Simulation summary

Task: estimate the r2SCAN+D4 result for rhombohedral In2Al5P7 (space group R3m).
Answer: calculated E_g 1.50 eV

Task: estimate the GW (G₀W₀@r2SCAN) result for monoclinic Ag2CdGeTe2Se2 (space group C2) ((100) biaxial strain, ε = +1.5%).
Answer: calculated E_g 0.56 eV

Q: What does LDA give for orthorhombic ordered GaP0.75Sb0.25 (space group Amm2) (remark: doubtful: the gap is so narrow that the bands may be crossed or inverted)?
A: The calculated E_g is 0.06 eV.

Q: What does HSE06 give for HfTa3CN3 (space group Pm-3m) (on the lattice of HfZr3CN3)?
A: The calculated E_g is 0.00 eV.

Task: estimate the mBEEF result for MgCd2Te3 (space group Pm).
Answer: calculated E_g 1.70 eV

Task: estimate the r2SCAN+rVV10 result for monoclinic Lu2HfO5 (space group C2/c) (lattice fixed to that of Lu2TiO5).
Answer: calculated E_g 5.09 eV

Q: What does PBEsol give for hexagonal zinc telluride (space group P6_3mc) ((10-10) biaxial strain, ε = +2.4%)?
A: The calculated E_g is 0.96 eV.
In the lab, ZnTe (P63mc) shows a band gap of 2.3 eV (nanostructure, micro-photoluminescence of single nanowires at room temperature).

Task: estimate the DD-r2SCANH result for PbZn2Te3 (space group Imm2).
Answer: calculated E_g 1.69 eV

Task: estimate the r2SCAN result for Li2Ca2SbBi (space group P-6m2).
Answer: calculated E_g 0.69 eV

Task: estimate the LDA (VWN) result for rhombohedral MoB3 (molybdenum triboride) (space group R-3m) ((0001) biaxial strain, ε_∥ = +2.4%, ε_⊥ = 0).
Answer: calculated E_g 0.00 eV

Task: estimate the r2SCAN result for HfTiAsP (space group P-6m2).
Answer: calculated E_g 0.00 eV

Q: What does r2SCAN give for tetragonal Cd4SnSe5 (space group I4/mmm) (+2% [110] uniaxial strain, lateral dimensions fixed)?
A: The calculated E_g is 0.00 eV.

Task: estimate the PBEsol result for rhombohedral BaMg2Bi2O8 (space group R-3).
Answer: calculated E_g 0.77 eV

Task: estimate the HSE06 result for tetragonal InSbO4 (indium antimonate) (space group I4_1/amd).
Answer: calculated E_g 2.56 eV

Task: estimate the QSGW result for NaInSnF6 (space group P312).
Answer: calculated E_g 7.10 eV

Task: estimate the HSE06 result for Ca2Zn3SSe4 (space group R3m).
Answer: calculated E_g 2.47 eV